First-principles data

compound; symmetry; case; functional; result; measured
Co2B; I4/mcm; -; PBE; "average DOS within approximately ±0.2 eV of the Fermi level 1.021 states/eV per atom; near-E_F spin polarization -50.10 %; highest spin magnetic moment among all atomic sites 1.018 μ_B"; ordered moment 0.8 μB (tetragonal CuAl2-type, for Co)
rocksalt cadmium oxide; -; H(O), 1 out of 16; PBE; "cell parameter a 4.788 Å; avg. dopant–NN distance (6 neighbors) 2.428 Å; per-atom volume change ΔV/V_0 0.570 %"; -
ZnSnAsSb; R3m, #160; As(Sn)[0], 28-atom supercell; PBEsol; "avg. 1NN radial relaxation around the defect (+ outward, − inward) -0.096 Å; displacement d_max of the most displaced host atom 0.102 Å"; -
magnesium cadmium telluride (MgCd₂Te₃); Imm2, #44; -; r²SCAN+rVV10; theoretical band gap 1.79 eV; -